DFT results

- Zn2As3I (space group C2/c, #15), -0.75% [010] uniaxial strain: HSE06@PBE calculated band gap 1.62 eV
- CsMgBr3 (space group P63/mmc), on the lattice of CsCdBr3: HSE06@PBE calculated band gap 5.03 eV
- InHgO (space group Cmme, #67): PBEsol calculated band gap 0.00 eV
- BeSrF4 (space group Pmmn, #59): HSE06 calculated band gap 9.52 eV
- ordered Zr0.5Ti0.5S2 (space group P21212, #18): PBE calculated band gap 0.61 eV
- Hf3S4Se2 (space group P-3m1, #164): rVV10 calculated band gap 0.64 eV
- TaNbO5 (space group Cm, #8): PBE0@PBE calculated band gap 4.71 eV
- NaMgBi (space group P4/nmm): GW (G0W0 from PBE) calculated band gap 0.68 eV
- Li2NbBiO6 (space group R3), R3 order with 54% unlike pairs: SCAN calculated band gap 0.23 eV
- ordered Hf0.5Ti0.5O2 (space group I-4m2, #119), +1% [001] uniaxial strain: HSE06 calculated band gap 3.78 eV; vs measured: Hf0.5Ti0.5O2 (orthorhombic, Pbcn): optical gap = 3.42 eV (nanostructure, nanocrystalline sputtered film, allowed indirect transition, optical transmission)
- SnZnS2 (space group P4mm, #99), external pressure of 2 GPa: rVV10 calculated band gap 0.00 eV
- C (space group R-3, #148): HSEsol calculated band gap 4.61 eV; vs measured: C (diamond, Fd-3m): band gap = 5.45 eV (298 K)
- CdSc2Si2O8 (space group P-3c1): PW91 calculated band gap 3.69 eV
- ordered In0.8Ga0.2As0.6Sb0.4 (space group Cm, #8), under biaxial strain of +1.6% in the (010) plane: LDA calculated band gap 0.00 eV
- ordered Mg0.4Cd0.4Hg0.2S (space group R3m, #160), -0.75% [0001] uniaxial strain: LAK calculated band gap 1.63 eV
- trigonal Ge2Sb2Te5: HSE06@PBE calculated band gap 0.42 eV; vs measured: optical gap = 0.5 eV (hexagonal)
- ZrGeSi2O8 (space group P2/m, #10), under biaxial strain of -2% in the (100) plane: PBE calculated band gap 1.41 eV
- ordered Ga0.5Al0.5N (space group P3m1, #156), under biaxial strain of +2% in the (0001) plane: HSE06@PBE calculated band gap 3.91 eV
- NbWReS6, atomically thin sheet, uniaxial strain of -0.5% in the sheet plane, transverse to the shortest primitive vector: PBE calculated band gap 1.30 eV
- ordered SnZr0.5Ti0.5O3 (space group P4mm, #99): GW (G0W0 from PBE) calculated band gap 2.18 eV
- low cristobalite (SiO2), +2% [110] uniaxial strain: RPBE calculated band gap 5.74 eV; vs measured: unstrained SiO2 (amorphous, fused silica): band gap = 9.0 eV (298 K)
- Ba2LaCu3O7 (space group Pmmm), at 10 GPa: vdW-DF2 calculated band gap 0.00 eV
- TaReSi (space group Ima2, #46): PBEsol calculated band gap 0.00 eV; vs measured: band gap = 0 eV (a metal, no gap)
- ordered ZrS0.5SeTe0.5 (space group Cm, #8): PBE+D3(BJ) calculated band gap 0.00 eV